Computed values

| Formula | Space group | System | Functional | Remark | Result | measured |
|---|---|---|---|---|---|---|
| D022 InPd3 | - | - | PBEsol+DMFT | - | largest lasting moment of a d shell in the paramagnet 0.014 μB; largest instantaneous moment of a d shell 0.684 μB; mass enhancement of the quasiparticles 1.041 | - |
| ZrSrSO6 | P312, #149 | - | HSE06 | - | calculated smallest direct gap 4.125 eV | - |
| Ti5Co6Ni | Immm | - | MS-PBEl | - | density of states within about 0.4 eV of the Fermi level 0.743 states/eV per atom | - |
| CoFeMn3Ge3 | P6322, #182 | - | PBEsol | - | calculated band gap 0.00 eV | - |
| BiFeO4 | I41/a, #88 | at 6 GPa | r2SCAN | - | magnetic moment 0.51 μB per atom | - |
| ZnIr3La4 | Pmm2, #25 | - | PBEsol | - | volume 23.8 Å³ per atom | - |
| Gd2Sn2O7 | Fd-3m | +5.4% shear strain between [110] and [001] | HSE06 | - | calculated band gap 4.42 eV | unstrained Gd2Sn2O7 (Fd-3m): band gap 4.9 eV (experimental value quoted from Pei et al.) |
| Ga2CdZnCu2S6 | P1, #1 | +1.2% biaxial strain in the (001) plane | BEEF-vdW | - | calculated smallest direct gap 0.461 eV | - |
| C4H9N5 | C2/c, #15 | -0.5% biaxial strain in the (001) plane | SG4 | doubtful | hole mass (harmonic mean over directions) 3.571 m_e | - |
| Mg3TeSe2 | Immm, #71 | +2% biaxial strain in the (010) plane, other dimensions held | r2SCAN | - | electron effective mass 0.27 electron masses | - |
| Ru3AgNi2Pt2 | P1, #1 | - | HSE06 | doubtful: it includes the strain energy of another functional's geometry | energy relative to the I4mm order -59.72 meV/atom | - |
| USrCa2O6 | R-3, #148 | - | PBEsol | - | static dielectric constant 12.3 | - |